DFT results

formula, symmetry, measured, functional, result
Li3PS4, P-43m, -, DFT (r2SCAN), theoretical density 1.40 g cm⁻³; E_compound − E_competing phases 11 meV atom⁻¹; cohesive energy (E_coh) 3.56 eV per atom
Hf2O6Si, P-1, -, DFT (r2SCAN), cell volume per atom 10.6 Å^3/atom
FeOs3Sc2, P6_3/mmc, -, DFT (r2SCAN), total magnetic moment per atom 0.36 μ_B/atom
Ba6MgO2Sn, Fm-3m, -, r2SCAN+rVV10, theoretical density 5.00 g cm⁻³; E_compound − E_competing phases 49 meV atom⁻¹; cohesive energy (E_coh) 3.83 eV per atom; DOS(EF) 0.30 per eV per atom
Cs2HgSn, C2, -, DFT (r2SCAN), total magnetic moment per atom 0.00 μ_B/atom
AsAuK2, C2/c, -, DFT (r2SCAN), formation enthalpy -0.59 eV per atom
CoPS, Pca2_1, -, hybrid DFT (HSE06), calculated lowest direct bandgap 2.58 eV
Bi2ScGaO6, Cm, -, hybrid DFT (HSE06), calculated lowest direct bandgap 3.83 eV
O5PV, C2, "O5PV (phase not stated): formation enthalpy -1658.5 kJ/mol, or -2.4556 eV/atom (298 K)", r2SCAN+rVV10, formation enthalpy -2.45 eV per atom
FeGaF6, R-3, -, r2SCAN+U, theoretical density 4.12 g cm⁻³; E_compound − E_competing phases 7 meV atom⁻¹
CrGe2LiO6, C2/c, "CrGe2LiO6 (monoclinic pyroxene, low-temperature, P21/c): ordered moment 2.33 μB (powder, for Cr, neutron diffraction)", r2SCAN+U, maximum atomic magnetic moment μ_max 2.41 μB; saturation magnetisation μ_0M_s 0.00 T; energy gain of the FM state over the most stable alternative spin configuration -5 meV per magnetic atom
Ba3BiI3O3, P2_1/m, -, r2SCAN+rVV10, theoretical density 5.60 g cm⁻³; E_compound − E_competing phases 28 meV atom⁻¹; cohesive energy (E_coh) 4.48 eV per atom
MnO7Pt3, R-3, -, r2SCAN+U+rVV10, cell volume per atom 12.4 Å^3/atom
I6K2Mn, P2_1/c, -, r2SCAN+U+rVV10, maximum atomic magnetic moment μ_max 4.09 μB; saturation magnetisation μ_0M_s 0.10 T; energy gain of the FM state over the most stable alternative spin configuration 20.3 meV per magnetic atom
K2CrCl4, P4/mmm, -, r2SCAN+rVV10, maximum atomic magnetic moment μ_max 3.31 μB; saturation magnetisation μ_0M_s 0.00 T; energy gain of the FM state over the most stable alternative spin configuration -38 meV per magnetic atom
delafossite CuGaO2, R-3m, -, derived from r2SCAN and from AFQMC on cohesion (with the RPA's size correction), AFQMC cohesive energy density 0.423 eV/Å³